{"formula": "Sr2Pd4As3Sb", "sg": "P-4m2", "xc": "r2SCAN", "volumetric mass density [g/cm3]": 7.554, "average nearest-neighbor distance [angstrom]": 2.711, "a-axis length [angstrom]": 4.480, "unit cell dimension c [angstrom]": 10.37, "Sr-site bond length averaged over the 18 nearest neighbours [angstrom]": 3.475}
{"formula": "Hf2ZrTiO8", "sg": "C2/m", "xc": "GW (G0W0@HSE06)", "calculated band gap [eV]": 4.6}
{"formula": "beta-PbO", "sg": "Pbcm", "xc": "LDA (VWN)", "calculated smallest valence-to-conduction band gap at the same k-point [eV]": 2.424, "experiment": "PbO (P4/nmm): smallest direct gap 2.84 eV (300 K, optical absorption)"}
{"formula": "Cd5Se4Te", "sg": "I4/mmm", "xc": "WC", "remark": "doubtful: it includes the strain energy of another functional's geometry", "ΔEf [eV atom⁻¹]": -0.4}
{"formula": "C4OS5", "sg": "Pc", "case": "at p = 4 GPa", "xc": "r²SCAN+D3(BJ)", "calculated smallest valence-to-conduction band gap at the same k-point [eV]": 1.583}
{"formula": "TaW5Mo", "sg": "Fmm2", "case": "-1.5% biaxial strain parallel to (001)", "xc": "HSE06", "volume [A^3/atom]": 16}
{"formula": "AgAu", "sg": "R-3m", "xc": "EAM (force field)", "volume [A^3/atom]": 17}
{"formula": "HfTiO4", "sg": "P-421m", "case": "+0.8% biaxial strain in the (001) plane", "xc": "PET-MAD-S 1.6 (machine-learned potential)", "volume [A^3/atom]": 12}